Calculated properties

DFT (PBE) run on orthorhombic In2GaAlAs4 in Pmm2 finished: directionally averaged hole effective mass (harmonic mean) = 0.080 m0
DFT (PBE) run on rhombohedral MgZnSi2O6 in R3 finished: V/N = 9.2 A^3/atom
PET-OMAD-S+D3(BJ) (machine-learned potential) run on cristobalite-type BAsO4 in I-4, +2% uniaxial strain along [110] finished: min. optical phonon freq. at Γ (imag. as negative) = 207.3 cm-1
DFT (PBEsol) run on trigonal Rb4GaVF12 in P-3m1, under uniaxial strain of +3% in the [0001] direction finished: strain energy = 0.506 meV atom⁻¹, uniaxial stress (tension positive) = 0.329 GPa
DFT (PBEsol) run on AlBN2 in P3m1 (remark: without LO-TO splitting) finished: highest phonon wavenumber at q = 0 (without LO–TO splitting) = 1140 cm-1
DFT (PBEsol) run on trigonal Co3Ti2Si4 in P-3m1 finished: calculated band gap Eg = 0.00 eV
r²SCAN+D4 run on monoclinic Sb4SeTe5 in Cm, P = 4 GPa finished: calculated band gap Eg = 0.00 eV
DFT (LDA) run on trigonal Ge3Si5 in P3m1 (remark: doubtful: it includes the strain energy of another functional's geometry) finished: enthalpy of formation = 0.02 eV per atom
DFT (PBE) run on monoclinic Pb2CGe in Cm finished: average Pb-site bond length (first coordination sphere) = 2.526 Å
PBE+D3(BJ) run on tetragonal Na4AuTl3 in P-4m2 finished: density of states within about 0.2 eV of the Fermi energy = 0.374 states/eV per atom
DFT (PBEsol) run on cubic niobium monocarbide in F-43m finished: calculated band gap Eg = 0.00 eV [experiment: NbC (phase not stated): band gap = 0 eV (a metal, no gap)]
DFT (PBEsol) run on rhombohedral LaFe3B4O12 in R32 (remark: not the ground state) finished: V/N = 10.2 A^3/atom [experiment: volume = 10.09 Å³/atom (diffraction)]
SevenNet-0 (machine-learned potential) run on rhombohedral In2Al2As3P in R3m finished: V/N = 25.7 A^3/atom
DFT (r2SCAN) run on hexagonal dinickel silicide finished: density of states within about 0.2 eV of the Fermi energy = 0.545 states/eV per atom
rVV10 run on h-boron nitride in P6_3/mmc, biaxially strained by +2% in the (0001) plane finished: calculated band gap Eg = 3.42 eV [experiment: unstrained BN (hexagonal (α-BN), P63/mmc): band gap = 6.0 eV (approximate)]
DFT (PBEsol) run on tetragonal MnHg2S3 in I-4m2, biaxially strained by +0.5% in the (100) plane finished: cell length c = 17.28 Å, crystal density = 6.540 g/cm^3, mean nearest-neighbor separation = 2.445 Å, minimum first-shell coordination distance d_min of Mn = 2.354 Å, longest Mn–X distance (X = first-shell neighbor) = 2.356 Å, lattice strain Δd/d0 of the (100) planes = -0.559 %
revPBE run on MoSe2, sheet, -0.5% biaxial strain in its plane finished: strain energy = 0.626 meV atom⁻¹, average in-plane stress σ2D (+ tensile, − compressive) = -0.626 N/m
MS2 run on cubic PtFe in Pm-3m (remark: not the ground state) finished: net magnetic moment μ = 1.72 μ_B/atom [experiment: PtFe (P4/mmm): net moment = 1.7 μB/atom]
DFT (PBE) run on tetragonal Ag3Cu3N2 in P-4m2 finished: min. optical phonon freq. at Γ (imag. as negative) = 13.09 cm-1
DFT (PBE) run on hexagonal AgIn3 in P-6m2 finished: ρ0λ within the basal plane = 9.377 10⁻¹⁶ Ω m², bulk resistivity × MFP, c direction = 9.837 10⁻¹⁶ Ω m²
DFT (PBE) run on ZrO2 in P42/nmc, -2.4% biaxial strain in the (110) plane finished: V/N = 11.1 A^3/atom [experiment: unstrained ZrO2 (P42/nmc): volume = 11.13 Å³/atom (diffraction)]
DFT (PBE) run on full-Heusler Co2FeAl finished: enthalpy of formation = -0.36 eV per atom [experiment: Co2FeAl (alloy, Pm-3m): formation enthalpy = -90 kJ/mol (298 K, high-temperature direct synthesis calorimetry)]
rVV10 run on monoclinic Si2CGe in Cm, biaxially strained by -0.5% in the (001) plane (remark: doubtful) finished: strain energy = -0.068 meV atom⁻¹
DFT (PBEsol) run on orthorhombic FeCoPtRh in Pmmm, with the lattice vectors of FeCoPtNi finished: net magnetic moment μ = 1.12 μ_B/atom
DFT (PBE) run on cubic potassium hexabromostannate in Fm-3m finished: Poisson's ratio νH in the Hill approximation = 0.293, polycrystalline longitudinal sound velocity = 2.288 km/s, shear sound speed (polycrystalline) = 1.238 km/s, ΘD (elastic) = 124.9 K
DFT (LDA) run on CsNa5S6 in Amm2 finished: me* = 0.35 m0
rev-vdW-DF2 run on SnGe3Te4 in Pm (remark: doubtful: the gap is so narrow that the bands may be crossed or inverted) finished: calculated band gap Eg = 0.08 eV
DFT (PBEsol) run on CdIn2S4 in Fd-3m, on the lattice of MgIn2S4 finished: directionally averaged hole effective mass (harmonic mean) = 0.906 m0 [experiment: unstrained CdIn2S4 (Fd-3m): hole mass = 0.3 m_e]
DFT (PBE) run on HfZrO4 in Pc, +1.5% biaxial strain in the (001) plane finished: V/N = 12.0 A^3/atom
DFT (PBE) run on Cr2W3N5 in P-6m2 (remark: doubtful) finished: net magnetic moment μ = 0.13 μ_B/atom
rSCAN run on YGa2 in P6/mmm finished: density of states within about 0.2 eV of the Fermi energy = 0.365 states/eV per atom, ⟨vF⟩ = 6.951 10⁵ m/s
DFT (LDA) run on Ga3As2Bi in I-4m2 finished: min. optical phonon freq. at Γ (imag. as negative) = 40.50 cm-1